Simulation summary

- B5PAs2Sb2 (space group Imm2, #44), neutral missing Sb atom (v_Sb) (site 1 of 2), 50-atom cell: DFT (LDA) theoretical largest spacing between adjacent energy levels near the Fermi level 0.332 eV, theoretical energy of the lowest unoccupied state relative to the highest occupied state 0.000 eV
- Zr2TiS6 (space group P-3m1, #164): B3PW91 theoretical largest spacing between adjacent energy levels near the Fermi level 1.555 eV, theoretical energy of the lowest unoccupied state relative to the highest occupied state 1.555 eV
- AgZn2GaO4 (space group I-42m, #121), Co-for-Ag substitution (Co_Ag), 1 in 4: SCAN+rVV10 (remark: doubtful: the moment doesn't fit the electron count, so bands are partly filled on this k-mesh) theoretical largest spacing between adjacent energy levels near the Fermi level 0.247 eV, theoretical energy of the lowest unoccupied state relative to the highest occupied state 0.000 eV
- CdHg2Se3 (space group Cc, #9): hybrid DFT (HSE06) theoretical largest spacing between adjacent energy levels near the Fermi level 0.351 eV, theoretical energy of the lowest unoccupied state relative to the highest occupied state 0.351 eV
- Pb3O4 (space group Pbam): hybrid DFT (HSE06) theoretical largest spacing between adjacent energy levels near the Fermi level 1.876 eV, theoretical energy of the lowest unoccupied state relative to the highest occupied state 1.876 eV; vs observed: Pb3O4 (red lead, P42/mbc): band gap = 2.14 eV
- K3TcC4N4O2 (space group P-1), neutral K vacancy (4-fold site), 28-atom cell: PBE0 theoretical largest spacing between adjacent energy levels near the Fermi level 2.858 eV, theoretical energy of the lowest unoccupied state relative to the highest occupied state 0.000 eV, cell spin magnetic moment 1 μ_B, largest atomic spin magnetic moment 0.218 μ_B
- K2CuNiF6 (space group I4/mmm), Ca substituting for K, 1 in 6: vdW-DF theoretical largest spacing between adjacent energy levels near the Fermi level 1.775 eV, theoretical energy of the lowest unoccupied state relative to the highest occupied state 0.000 eV
- rock-salt magnesium selenide (space group Fm-3m, #225), Re-for-Mg substitution (Re_Mg), 1 in 16: WC theoretical largest spacing between adjacent energy levels near the Fermi level 1.308 eV, theoretical energy of the lowest unoccupied state relative to the highest occupied state 0.000 eV; vs observed: undoped MgSe (zinc blende, F-43m): band gap = 4.05 eV (300 K)
- Na2CdTiO4 (space group I-4, #82): PBEsol+U theoretical largest spacing between adjacent energy levels near the Fermi level 2.745 eV, theoretical energy of the lowest unoccupied state relative to the highest occupied state 2.745 eV
- Rb3K2CuSb2 (space group R-3m, #166), Ca-for-Rb substitution (Ca_Rb) (next to 3 Cu, 4 K, 4 Rb and 3 Sb), 1 in 12: M06-SX theoretical largest spacing between adjacent energy levels near the Fermi level 0.821 eV, cell spin magnetic moment 1 μ_B, largest atomic spin magnetic moment 0.033 μ_B
- Zr3GeO8 (space group I-42m, #121), neutral O self-interstitial (O_i), 24-atom cell: DFT-PBEsol theoretical largest spacing between adjacent energy levels near the Fermi level 3.825 eV, theoretical energy of the lowest unoccupied state relative to the highest occupied state 3.825 eV
- ordered YSc1.5In1.5N4 (space group Cmm2, #35), neutral missing N atom (v_N) (next to 1 In, 3 Sc and 2 Y), 32-atom cell: hybrid DFT (HSE06) theoretical largest spacing between adjacent energy levels near the Fermi level 1.610 eV, theoretical energy of the lowest unoccupied state relative to the highest occupied state 0.000 eV
- H2Cd2SO6 (space group C2/c), Zn substituting for Cd, 1 in 8: DD-RSH-CAM theoretical largest spacing between adjacent energy levels near the Fermi level 7.062 eV, theoretical energy of the lowest unoccupied state relative to the highest occupied state 7.062 eV
- Sn3PtS4Se4 (space group Pm, #6): r2SCAN+D3(BJ) theoretical largest spacing between adjacent energy levels near the Fermi level 0.865 eV, theoretical energy of the lowest unoccupied state relative to the highest occupied state 0.865 eV
- AgAsO3 (space group R-3, #148), neutral As self-interstitial (As_i), 30-atom cell: DFT (r2SCAN) theoretical largest spacing between adjacent energy levels near the Fermi level 1.863 eV, theoretical energy of the lowest unoccupied state relative to the highest occupied state 0.000 eV
- ordered CsNa1.5Li0.5As (space group Pm, #6), Pb-for-Na substitution (Pb_Na) (next to 3 As, 1 Li and 2 Na), 1 in 12: hybrid DFT (HSE06) (remark: doubtful: the moment doesn't fit the electron count, so bands are partly filled on this k-mesh) theoretical largest spacing between adjacent energy levels near the Fermi level 0.696 eV, theoretical energy of the lowest unoccupied state relative to the highest occupied state 0.000 eV, cell spin magnetic moment 0.750 μ_B, largest atomic spin magnetic moment 0.141 μ_B
- double perovskite Ca2NiWO6, N-for-O substitution (N_O) (site 3 of 3), 1 in 24: hybrid DFT (HSE06) theoretical largest spacing between adjacent energy levels near the Fermi level 1.414 eV, theoretical energy of the lowest unoccupied state relative to the highest occupied state 1.414 eV, cell spin magnetic moment 7 μ_B, largest atomic spin magnetic moment 1.748 μ_B
- YSc2AlN4 (space group R-3m, #166), neutral antisite Sc on the Y sublattice (Sc_Y), 32-atom cell: ωB97X theoretical largest spacing between adjacent energy levels near the Fermi level 5.726 eV, theoretical energy of the lowest unoccupied state relative to the highest occupied state 5.726 eV
- Sc2In3GaN6 (space group C2/m, #12), neutral antisite Ga on the In sublattice (Ga_In) (site 1 of 2), 36-atom cell: DFT (r2SCAN) theoretical largest spacing between adjacent energy levels near the Fermi level 0.985 eV, theoretical energy of the lowest unoccupied state relative to the highest occupied state 0.985 eV
- Pb7S5SeTe (space group Cm), neutral S vacancy (site 3 of 5), 42-atom cell: hybrid DFT (HSE06) theoretical largest spacing between adjacent energy levels near the Fermi level 0.702 eV, theoretical energy of the lowest unoccupied state relative to the highest occupied state 0.702 eV
- cubic magnesium germanide: hybrid DFT (HSE06) theoretical largest spacing between adjacent energy levels near the Fermi level 0.524 eV, theoretical energy of the lowest unoccupied state relative to the highest occupied state 0.524 eV; vs observed: band gap = 0.54 eV (polycrystal)
- La3AlO6 (space group Cmc2_1, #36), P-for-O substitution (P_O) (site 3 of 4), 1 in 24: r2SCAN+rVV10 theoretical largest spacing between adjacent energy levels near the Fermi level 2.291 eV, theoretical energy of the lowest unoccupied state relative to the highest occupied state 0.969 eV
- zirconium germanate (ZrGeO4) (space group C2/c, #15), Ir-for-Ge substitution (Ir_Ge), 1 in 4: DD-r2SCANH theoretical largest spacing between adjacent energy levels near the Fermi level 2.535 eV, theoretical energy of the lowest unoccupied state relative to the highest occupied state 2.535 eV, cell spin magnetic moment 1 μ_B, largest atomic spin magnetic moment 0.720 μ_B
- MgAl2TiO6 (space group R3, #146), P-for-O substitution (P_O) (site 1 of 2), 1 in 24: r2SCAN+D3(BJ) theoretical largest spacing between adjacent energy levels near the Fermi level 1.366 eV, theoretical energy of the lowest unoccupied state relative to the highest occupied state 1.366 eV
- Ca3MgO4 (space group Pmmm): r2SCAN+D3(BJ) theoretical largest spacing between adjacent energy levels near the Fermi level 4.490 eV, theoretical energy of the lowest unoccupied state relative to the highest occupied state 4.490 eV
- Ag2CdGeSe3Te (space group Cm, #8), Pb-for-Ge substitution (Pb_Ge), 1 in 4: HSEsol theoretical largest spacing between adjacent energy levels near the Fermi level 0.449 eV, theoretical energy of the lowest unoccupied state relative to the highest occupied state 0.449 eV
- BiTaO4 (space group P-1), Ge substituting for O (site 8 of 8), 1 in 16: hybrid DFT (HSE06) theoretical largest spacing between adjacent energy levels near the Fermi level 1.905 eV, theoretical energy of the lowest unoccupied state relative to the highest occupied state 1.905 eV; vs observed: undoped BiTaO4 (P-1): band gap = 2.77 eV (powder, UV-visible diffuse reflectance)
- AgNCO (space group P2_1/m, #11): optB88-vdW theoretical largest spacing between adjacent energy levels near the Fermi level 3.080 eV, theoretical energy of the lowest unoccupied state relative to the highest occupied state 3.080 eV
- Mn2FeTaO6 (space group R3, #146), Ag-for-Mn substitution (Ag_Mn) (site 1 of 2), 1 in 8: hybrid DFT (HSE06) theoretical largest spacing between adjacent energy levels near the Fermi level 1.328 eV, theoretical energy of the lowest unoccupied state relative to the highest occupied state 0.000 eV, cell spin magnetic moment 16 μ_B, largest atomic spin magnetic moment 4.549 μ_B
- LiLa2FeO6 (space group R-3, #148), Ge-for-O substitution (Ge_O), 1 in 24: hybrid DFT (HSE06) (remark: not the ground state; doubtful: two programs disagree under PBEsol) theoretical largest spacing between adjacent energy levels near the Fermi level 1.624 eV
- stannite Cu2HgSnSe4, Pb-for-Sn substitution (Pb_Sn), 1 in 5: hybrid DFT (HSE06) theoretical largest spacing between adjacent energy levels near the Fermi level 0.220 eV, theoretical energy of the lowest unoccupied state relative to the highest occupied state 0.141 eV; vs observed: undoped Cu2HgSnSe4 (stannite, I-42m): band gap = 0.17 eV (300 K, direct)
- ordered Cd0.5Zn0.5Se0.875Te0.125 (space group P3m1, #156), In-for-Cd substitution (In_Cd) (site 3 of 4), 1 in 12: hybrid DFT (HSE06) theoretical largest spacing between adjacent energy levels near the Fermi level 1.039 eV, theoretical energy of the lowest unoccupied state relative to the highest occupied state 0.000 eV